Calculated properties

Formula & Symmetry & System & Theory & Remark & θD^el [K] & expt. \\
\hline
β-cobalt & - & - & r2SCAN & - & 509.9 & Debye temperature 410 K (cubic) \\
Al3As2BSb2 & No. 25 & - & LDA & - & 357.3 & - \\
austenite (iron) & - & - & PBE & not the ground state & 602.6 & Fe (phase not stated): Debye temperature 453 K (32 to 95 K, calorimetric, heat capacity Debye fit) \\
GeSi & No. 51 & - & GFN1-xTB (tight binding) & - & 382.5 & - \\
AlN3Ti2 & No. 12 & - & PBE & - & 956.5 & - \\
GaHf2Pt & No. 47 & - & MACE-MPA-0 (machine-learned potential) & - & 231.4 & - \\
Li2PtO2 & Immm & on the lattice of Li2NiO2 & PBEsol & - & 390.1 & - \\
L12 Fe3Ge & - & - & PBEsol & - & 436.4 & - \\
Ga3As2Sb & Imm2 & - & PBE & doubtful & 292.3 & - \\
ferroselite (iron diselenide) & - & - & PBE & - & 460.9 & Debye temperature 366 K (calorimetric) \\
GeCuPF & P4/mmm & - & PBEsol & - & 411.5 & - \\
Ta3W5 & No. 47 & - & LDA & - & 331.8 & - \\
rutile-type nickel(II) fluoride & - & - & PBE & - & 437.3 & Debye temperature 459 K (single crystal, from elastic constants) \\
Si2TaZr & No. 47 & - & PBE & - & 372.3 & - \\
silicon (Si) & No. 206 & - & PBE & doubtful & 629.2 & Debye temperature 517 K (polycrystal, calorimetric, low-temperature heat capacity) \\
AlGaP2 & No. 31 & - & GFN1-xTB (tight binding) & - & 412.0 & - \\
zirconium germanate (ZrGeO4) & No. 65 & - & PBE & - & 630.4 & - \\
Al2GaInO6 & No. 146 & - & PBE & - & 626.1 & - \\
Ge2NiZn & No. 164 & - & PBEsol & - & 317.9 & - \\
CrMoN2 & No. 164 & P-3m1 order with 62% unlike pairs & MACE-MPA-0 (machine-learned potential) & - & 746.3 & - \\
L12 FePd3 & No. 221 & - & PBEsol & - & 367.8 & - \\
CdZn3S3Se & R3m & - & PBEsol & - & 288.0 & - \\
AlAsInP & No. 25 & on the lattice of InGaPAs & PBEsol & - & 328.4 & - \\
lithium scandate (LiScO2) & No. 166 & - & PBEsol & - & 687.9 & - \\